Calculated properties

| Crystal | Space group | Case | experiment | Method | Mean atomic volume [Å3/atom] |
|---|---|---|---|---|---|
| MgZn2Se3 | Cmc21 | - | - | DFT-PBEsol | 23.6 |
| MoAu | Cmme | - | - | vdW-DF3-opt1 | 16.4 |
| PbGe3Si | Imm2 | -3% uniaxial strain along [010] | - | DFT-PBEsol | 25.1 |
| ordered W0.5Mo0.5S2 | P-6m2 | - | - | r²SCAN+D3(BJ) | 17.9 |
| CsKH2O2 | P1 | - | - | r²SCAN-L | 16.6 |
| hexagonal La2O3 | P-3m1 | +1.5% uniaxial strain along [1-100] | unstrained La2O3 (Ia-3): volume = 18.62 Å³/atom (diffraction) | DFT (r2SCAN) | 16.5 |
| Ta4CN | C2/m | - | - | DFT (r2SCAN) | 13.6 |
| HfFeIrIn | F-43m | -2.4% biaxial strain in the (110) plane | - | OFR2 | 15.2 |
| Cu3Si | Pm-3m | - | - | r²SCAN+rVV10 | 11.5 |
| Al3ZnP2 | C2/m | - | - | PET-MAD-S 1.6 (machine-learned potential) | 16.6 |
| Ni3InSn2 | Cmmm | - | - | DFT (r2SCAN) | 17.0 |
| chalcostibite CuSbS2 | Pnma | - | volume = 20.69 Å³/atom (diffraction) | BEEF-vdW | 22.0 |
| B1 BaO | - | +2.4% biaxial strain in the (001) plane | - | r²SCAN+D4 | 21.8 |
| MgScSn2 | P4/mmm | - | - | AM05 | 22.4 |
| Pt2Rh | P-3m1 | - | - | MS0 | 14.3 |
| Sc2HfIr2 | P-3m1 | - | - | BLYP | 20.6 |
| BaMgAg2In2 | P-3m1 | - | - | hybrid DFT (HSE06) | 27.0 |
| PtCuSb2 | P-3m1 | - | - | PET-OMAD-S (machine-learned potential) | 19.9 |
| Ga2Al4InP7 | Cm | - | - | DFT (r2SCAN) | 21.1 |
| Ba3Sr3S2Se4 | Cm | - | - | hybrid DFT (HSE06) | 32.5 |
| La2Ge2Se | R-3m | - | - | DFT (LDA) | 24.5 |
| Y3Rh2Ag | P4/mmm | +1.5% biaxial strain in the (001) plane | - | WC | 20.9 |
| Ga3AlP2As2 | Pmm2 | - | - | DFT-PBEsol | 21.4 |
| MoAl5 | R-3c | - | volume = 15.47 Å³/atom (diffraction) | PET-OMAD-S (machine-learned potential) | 15.2 |